Q: What does HSE06 give for InAl3P4 (I-42m)?
A: The V/N is 21.7 Å³/atom.

Q: What does HSE06 give for PtGaIrSiS2 (P2_1)?
A: The V/N is 16.5 Å³/atom.

Task: estimate the r2SCAN result for Cu12Al4Ge3SiS20 (P1).
Answer: V/N 18.2 Å³/atom

Task: estimate the HSE06 result for wolframite InTaO4.
Answer: V/N 12.1 Å³/atom
When it is measured, the volume is 11.98 Å³/atom (diffraction).

Task: estimate the HSE06 result for Cs4TlPb2BiO6 (P21).
Answer: V/N 27.9 Å³/atom

Task: estimate the r2SCAN+rVV10 result for TlPF6 (R-3m).
Answer: V/N 14.2 Å³/atom
Measurements on TlPF6 (Pa-3) find a volume of 15.64 Å³/atom (diffraction).

Q: What does r2SCAN+rVV10 give for SnGeSe4 (I-4)?
A: The V/N is 28.8 Å³/atom.

Task: estimate the r2SCAN+rVV10 result for Ag2ZnGeTe4 (Pc).
Answer: V/N 30.0 Å³/atom

Q: What does r2SCAN+rVV10 give for HgCd2ZnSe4 (Pmn21)?
A: The V/N is 26.9 Å³/atom.

Task: estimate the r2SCAN+rVV10 result for Pb3GeTe4 (I-43m).
Answer: V/N 33.5 Å³/atom

Task: estimate the PBEsol result for Sc4Ir8GaAl2Sn (P4/mmm).
Answer: V/N 15.2 Å³/atom

Q: What does r2SCAN+U give for MnPdO4 (P2/m)?
A: The V/N is 9.8 Å³/atom.

Task: estimate the PBEsol result for Ti3ZnN (Pm-3m).
Answer: V/N 13.4 Å³/atom

Q: What does r2SCAN+rVV10 give for Mg(OH)Br (P6_3mc)?
A: The V/N is 13.9 Å³/atom.

Q: What does r2SCAN+U give for Cu2AsO4 (P-1)?
A: The V/N is 12.6 Å³/atom.

Task: estimate the r2SCAN+rVV10 result for LiGe2Br5 (Cm).
Answer: V/N 29.0 Å³/atom